DFT results

1. tetragonal ordered Hf₀.₅Zr₀.₅GeO₄ in I-4m2, tetragonal: SevenNet-l3i5 (machine-learned potential) volume per atom 12.0 Å³ per atom
2. InGa in Pm-3m, (110) surface, 15.0 Å film: PET-OMat-S (machine-learned potential) γ_surf 0.29 J m-2
3. 1T-HfS₂ in P-3m1, trigonal, atomically thin sheet, 5L: PBE0@PBE computed band gap 2.56 eV [measured: bulk HfS2 (1T octahedral layered, P-3m1): band gap = 1.96 eV]
4. orthorhombic Cs₂SnBr₂I₄ (110) surface in Imm2, orthorhombic, slab thickness = 19.8 Å: DFT-PBEsol electron affinity 5.23 eV
5. rock-salt CdO (001) surface, slab thickness = 4.7 Å: DFT-PBEsol (remark: doubtful) DOS near E_F (about ±0.2 eV) 0.074 states/eV per atom
6. tetragonal Zr₂Co₂BiSb in P-4m2, tetragonal: rSCAN (remark: doubtful: it includes the strain energy of another functional's geometry) energy relative to the composition-weighted average of ZrCoBi and ZrCoSb in their F-43m forms 3.329 meV per atom
7. orthorhombic TaW₂Mo₃ (010) surface in Cmm2, orthorhombic, slab thickness = 9.0 Å: DFT-PBEsol vacuum work function 4.79 eV
8. zinc-blende AlAs (110) surface, slab thickness = 12.2 Å: DFT-PBEsol computed band gap 0.93 eV [measured: bulk AlAs (F-43m): band gap = 2.2 eV (298 K)]
9. trigonal ordered PtS₀.₂₅Se₁.₅Te₀.₂₅ in P3m1, trigonal, arsenic atom occupying a selenium lattice site (site 3 of 6), on 1 of 24 sublattice sites: optB88-vdW DOS near E_F (about ±0.4 eV) 0.264 states/eV per atom
10. hexagonal WN (10-10) surface in P6₃mc, hexagonal, slab thickness = 7.5 Å: DFT-PBEsol computed band gap 0.00 eV
11. hexagonal BN in P-6m2, hexagonal, atomically thin sheet, 3L: non-SCC DFTB+LJ (tight binding) computed smallest direct gap 3.937 eV [measured: BN (hexagonal (h-BN), P63/mmc): smallest direct gap = 6.45 eV (film, doped, 300 K, photocurrent excitation spectroscopy)]
12. SnSb2Te4 in R-3m, sheet, 1 layer: rVV10 average nearest-neighbor distance ⟨d_NN⟩ 3.111 Å, thickness between the outermost atoms 11.31 Å, lattice parameter a 4.401 Å
13. monoclinic ordered SnSi₁.₅Ge₀.₅N₄ in Pm, monoclinic: DFT-PBEsol volume per atom 12.4 Å³ per atom
14. rhombohedral Sb₂Te₃ in R-3m, rhombohedral, atomically thin sheet, 1-layer slab: DFT-HSE06 computed smallest direct gap 1.241 eV
15. tetragonal ordered Mo₀.₅W₀.₅O₃ in P4mm, tetragonal, neutral molybdenum-on-tungsten antisite, 32-site supercell, all Δμ = 0 relative to the elemental phases: PET-OMAD-S (machine-learned potential) defect formation enthalpy ΔH_f 0.91 eV
16. monoclinic Tl₃AsSeS₂ in Cm, monoclinic: DFT-PBE volume per atom 30.1 Å³ per atom
17. orthorhombic CoNiSi (001) surface in Pnma, orthorhombic, slab thickness = 10.5 Å: DFT-PBEsol γ_surf 2.50 J m-2
18. monoclinic Bi₂Sb₄Te₉ in C2/m, monoclinic, atomically thin sheet, 1-layer slab: PBE+D3(BJ) ionisation energy 5.02 eV
19. zinc-blende GaP (110) surface, slab thickness = 11.5 Å: DFT (LDA) electron affinity 4.52 eV [measured: electron affinity = 3.74 eV ((110) face, photoemission ionisation energy less the band gap)]
20. Hf3TiN4 in Pm-3m: PET-OMAD-S (machine-learned potential) ΔE_f -1.93 eV atom⁻¹
21. monoclinic ZnSnO₃ in C2/m, monoclinic: rigid-ion Morse (force field) Hill-averaged shear modulus G_H 76.44 GPa, VRH Young's modulus 194.7 GPa, Poisson's ratio ν_H in the Hill approximation 0.273, longitudinal wave speed c_L in a polycrystal 6.346 km/s, polycrystalline shear wave velocity 3.545 km/s, Debye temperature Θ_D from the average sound velocity 504.0 K
22. trigonal Ga₂BAl₃As₆ in P31m, trigonal: DFT-PBEsol ΔE_f -0.26 eV atom⁻¹
23. GaSe in P-6m2, under -0.75% of biaxial strain in the (0001) plane: PBE+D3 computed largest gap near E_F 1.028 eV, computed gap between the highest occupied and lowest unoccupied levels 1.028 eV [measured: unstrained GaSe (P-6m2): band gap = 2.0 eV (300 K)]
24. monoclinic AuIn₄ (100) surface in C2/m, monoclinic, slab thickness = 12.3 Å: DFT-PBEsol average nearest-neighbor distance ⟨d_NN⟩ 2.894 Å, film thickness (nucleus to nucleus) 11.57 Å, min. internuclear distance 2.750 Å
25. CdCl2, Se substituting for Cl in a sheet, 1 in 24: DFT-r2SCAN lattice parameter a 3.873 Å, thickness between the outermost atoms 2.917 Å, ⟨d_NN⟩ (dopant site, 3-fold coordination) 2.688 Å, change in the in-plane area per atom 1.182 %
26. CoCu2 in Fm-3m, (111) surface, 6.4 Å film: DFT-PBEsol (remark: doubtful: the cells may differ in a second way, such as a distortion that only some of them made, so their differences needn't come from the stated change) magnetic moment 0.65 μ_B/atom
27. Zn2SnGeO6 in R3: MS2 (remark: doubtful: it includes the strain energy of another functional's geometry) energy relative to the composition-weighted average of ZnGeO₃ and ZnSnO₃ in their R-3 forms 9.365 meV per atom
28. cubic YB₆ in Pm-3m, cubic, neutral boron vacancy, calculated in a cell of 28 atoms: DFT-r2SCAN average outward breathing displacement of the defect's nearest neighbours -0.059 Å, largest displacement of a host atom 0.106 Å
29. trigonal LiCrPBr (11-20) surface in P3m1, trigonal, slab thickness = 7.0 Å: DFT-PBE highest spin moment of any atom 3.187 μ_B
30. triclinic ordered CdSe₀.₅Te₀.₅ in P1, triclinic, neutral selenium-on-tellurium antisite (site 1 of 3), 24-site supercell, all Δμ = 0 relative to the elemental phases: DFT-PBEsol defect formation enthalpy ΔH_f -0.34 eV
31. rhombohedral K₄PCl in R-3m, rhombohedral, sulfur atom occupying a phosphorus lattice site, on 1 of 4 sublattice sites: PBE+D4 DOS near E_F (about ±0.4 eV) 0.119 states/eV per atom
32. zinc-blende CdSe (110) surface in F-43m, cubic, slab thickness = 10.8 Å: DFT (LDA) electron affinity 4.77 eV [measured: CdSe (P63mc): electron affinity = 4.95 eV (approximate value)]